DFT results

Q: What does r2SCAN meta-GGA give for Ge substituting for As in InAl2As2Sb in I-4m2 (1 in 10)?
A: The lattice parameter along the a axis is 4.227 Å, the unit-cell edge length c is 18.01 Å, the average nearest-neighbor distance at the 4-coordinate dopant site is 2.539 Å and the ΔV/V (per-atom volumes) is 0.178 %.

Task: estimate the r2SCAN meta-GGA result for a substitutional lead impurity at the gallium site in AgZnGaTe3 in Cm (doped with 16.7% lead).
Answer: lattice parameter along the a axis 14.63 Å, length of lattice vector b 4.425 Å, unit-cell edge length c 6.312 Å, average nearest-neighbor distance at the 4-coordinate dopant site 2.980 Å and ΔV/V (per-atom volumes) 2.385 %

Q: What does HSE06 hybrid DFT give for a substitutional phosphorus impurity at the oxygen site (4-fold site) in orthorhombic perovskite ZnGeO3 (sublattice concentration 1/24)?
A: The lattice parameter along the a axis is 5.130 Å, the length of lattice vector b is 7.492 Å, the unit-cell edge length c is 5.029 Å, the average nearest-neighbor distance at the 4-coordinate dopant site is 2.282 Å and the ΔV/V (per-atom volumes) is 4.537 %.

Q: What does r2SCAN meta-GGA give for Mg6In8Ga in R-3?
A: The lattice parameter along the a axis is 8.313 Å, the unit-cell edge length c is 18.04 Å, the ρ is 5.231 g/cc, the average distance from each atom to its closest neighbor is 2.996 Å and the minimum interatomic distance is 2.977 Å.

Task: estimate the r2SCAN meta-GGA result for Ga substituting for Cd in CdZn4O5 in I-4m2 (1 in 5).
Answer: lattice parameter along the a axis 3.284 Å, unit-cell edge length c 23.10 Å, average nearest-neighbor distance at the 4-coordinate dopant site 1.879 Å and ΔV/V (per-atom volumes) -1.008 %

Experiment gives VS2 (P-3m1) a = 3.231, c = 5.709 Å (powder, 5 K, synchrotron X-ray diffraction).
Task: estimate the r²SCAN+D3(BJ) result for 1T-VS2 in P-3m1.
Answer: lattice parameter along the a axis 3.245 Å and unit-cell edge length c 5.704 Å

Task: estimate the r2SCAN meta-GGA result for a substitutional platinum impurity at the palladium site in Hf4IrPd in P4/mcc (sublattice concentration 1/4).
Answer: lattice parameter along the a axis 6.497 Å, unit-cell edge length c 5.575 Å, average nearest-neighbor distance at the 10-coordinate dopant site 2.825 Å and ΔV/V (per-atom volumes) 0.081 %

When TiGeTe6 (C2/m) is measured, a = 13.97, b = 3.875, c = 17.409 Å (single crystal, 293 K, single-crystal X-ray diffraction, on the paper's own axes). When TiGeTe6 (monoclinic) is measured, the density is 6.39 g/cm³ (single crystal, 113 K, X-ray density).
Q: What does r²SCAN+D3(BJ) give for TiGeTe6 in C2/m?
A: The lattice parameter along the a axis is 14.25 Å, the length of lattice vector b is 3.911 Å, the unit-cell edge length c is 17.61 Å, the ρ is 6.205 g/cc, the average distance from each atom to its closest neighbor is 2.784 Å and the conventional-cell β is 104.9 °.